Simulation summary

At the AM05 level, SnSi2 [I4/mmm] (-0.75% biaxial strain in the (110) plane) shows an electronic density of states near the Fermi level (within about 0.2 eV) of 0.455 states/eV per atom and an average Fermi velocity of 12.73 10⁵ m/s.
According to DFT (PBE), fcc copper (remark: doubtful) has a density of 8.860 g/cc. Experimentally, it has a density of 8933 kg/m³.
At the PET-OMAD-S+D3(BJ) (machine-learned potential) level, VNaSeS [P-6m2, no. 187] shows a wavenumber of the lowest-lying optical phonon at the Brillouin zone centre (negative if imaginary) of 57.30 cm^-1.
According to PW91, a sheet of GeSe (remark: doubtful) has a conduction-band effective mass of 0.20 m0.
At the DFT (LDA) level, GeSi2O6 [C2, no. 5] (ε_biax = +0.5% in the (001) plane) shows a computed band gap E_g of 4.69 eV.
At the DFT (PBE) level, AlTi4GeC2 [P-6m2, no. 187] (ε_biax = -1.2% in the (0001) plane) shows an electronic density of states near the Fermi level (within about 0.2 eV) of 0.407 states/eV per atom, an energy difference ΔE with respect to the unstrained lattice of 4.360 meV per atom and an average of the two in-plane principal stresses (tension taken as positive) of -4.133 GPa.
According to LAK, Cd2SeTe [P3m1] has a computed band gap E_g of 0.97 eV.
At the PET-OMat-S (machine-learned potential) level, ordered Ge0.2Si0.8C [P3m1, no. 156] shows a shear modulus (VRH average) of 174.4 GPa, an E_VRH of 405.5 GPa, a single-crystal elastic constant C11 of 460.6 GPa, a single-crystal elastic constant C12 of 91.77 GPa, a single-crystal elastic constant C13 of 48.97 GPa and a single-crystal elastic constant C33 of 503.4 GPa.
According to RPBE, Na2TaNbO6 [P4/m] (remark: doubtful: it includes the strain energy of another functional's geometry) has an enthalpy of formation of -2.42 eV per atom.
At the DFT (r2SCAN) level, CuAsF4 [R-3m, no. 166] (lattice parameters set to CuSbF4 values) shows a mean nearest-neighbour distance of 2.133 Å and a mean distance d_avg of the 8 nearest atoms from the As site of 2.286 Å.
According to PBE+rVV10L, SbGa2BN4 [Cm] (at 5 GPa) has an electronic density of states near the Fermi level (within about 0.2 eV) of 0.091 states/eV per atom.
According to DFT (PBE), Al3PAsBi [Imm2, no. 44] (remark: doubtful: it includes the strain energy of another functional's geometry) has an enthalpy of formation of -0.28 eV per atom.
According to DFT (PBE), W2N [P-31m] (-1% biaxial strain in the (0001) plane) (remark: doubtful) has an electronic density of states near the Fermi level (within about 0.2 eV) of 0.587 states/eV per atom.
At the DFT (r2SCAN) level, YSc2N3 [C2/m] (+3% biaxial strain in the (100) plane) shows a computed band gap E_g of 0.34 eV.
According to DFT (PBEsol), LiRhIn2 [Fm-3m] has an atomic volume of 16.6 Å^3/atom.
At the r2SCAN+D3(BJ) level, ordered In2S1.5Te1.5 [C2/m, no. 12] shows an atomic volume of 27.8 Å^3/atom.
According to DFT (PBEsol), ordered Ga0.75Al0.25As [Cm, no. 8] (ε_biax = +1% in the (001) plane) has an atomic volume of 23.0 Å^3/atom.
According to PBE0, InGaN2 [P-4m2] has a computed direct band gap of 1.773 eV. Measurements on In0.5Ga0.5N (alloy, wurtzite, P63mc) find a band gap of 1.75 eV (film, 295 K, optical absorption).
According to GFN1-xTB (tight binding), ReMo3S8 [P-6m2, no. 187] (pressurized to 2 GPa) (remark: doubtful: it relaxed to a cell whose proportions differ from the given one's by over 8%) has an atomic volume of 17.1 Å^3/atom.
At the DFT (PBE) level, Ni3Hg2Ga [P4/mmm] (+1.5% uniaxial strain along [110]) shows a lattice parameter along the a axis of 3.008 Å, a cell length c of 9.783 Å, a density of 12.14 g/cc, a mean nearest-neighbour distance of 2.610 Å, a minimum first-shell distance around Ga of 2.488 Å and a longest Ga bond length in the first coordination shell of 2.515 Å.
According to RPBE, LaBiFe2O6 [R32] has a magnetic moment per atom of 0.66 Bohr magnetons per atom.
According to PET-OMat-S (machine-learned potential), NaLiTa2O6 [Fm-3m] (at 2.5 GPa) has a wavenumber of the lowest-lying optical phonon at the Brillouin zone centre (negative if imaginary) of -201.2 cm^-1.
According to DFT (PBEsol), SnAuNi2 [Fm-3m, no. 225] has a single-crystal elastic constant C44 of 73.62 GPa and a Hill-averaged Poisson ratio of 0.414.
At the DFT (r2SCAN) level, Cd4SSeTe2 [P3m1, no. 156] (ε_biax = +0.75% in the (0001) plane) shows an atomic volume of 31.3 Å^3/atom.
According to DFT (LDA), FeCuI4 [Cm, no. 8] ((001) in-plane biaxial strain of -4.5%, no out-of-plane cell relaxation) has an electronic density of states near the Fermi level (within about 0.2 eV) of 1.067 states/eV per atom, a DOS spin polarization near E_F of -28.18 % and a largest atomic spin magnetic moment of 3.161 μB.
According to Stillinger-Weber (force field), CdZnTe2 [P-4m2] has an atomic volume of 31.1 Å^3/atom.
According to DFT (r2SCAN), Y2C3 [I-43d] (+0.75% biaxial strain in the (001) plane) has an electronic density of states near the Fermi level (within about 0.4 eV) of 0.334 states/eV per atom, an energy difference ΔE with respect to the unstrained lattice of 1.323 meV per atom and an average of the two in-plane principal stresses (tension taken as positive) of 2.079 GPa.
At the DFT (LDA) level, a sheet of ZrSSe (remark: doubtful) shows a conduction band minimum below the vacuum level of 5.37 eV.
According to DFT (PBEsol), CaPbNb2O6 [Amm2] (-4.5% uniaxial strain along [100]) (remark: doubtful) has a longest Ca bond length in the first coordination shell of 3.080 Å.
According to rev-vdW-DF2, Cu8O2SeS [F-43m, no. 216] (ε_biax = -1% in the (001) plane) has a computed band gap E_g of 1.10 eV.
According to DFT (PBEsol), ordered Hf0.2Zr0.8N [I4/m, no. 87] has an electronic density of states near the Fermi level (within about 0.2 eV) of 0.339 states/eV per atom.
According to DFT (PBEsol), a nanosheet of zirconium nitride iodide has a conduction band minimum below the vacuum level of 4.42 eV.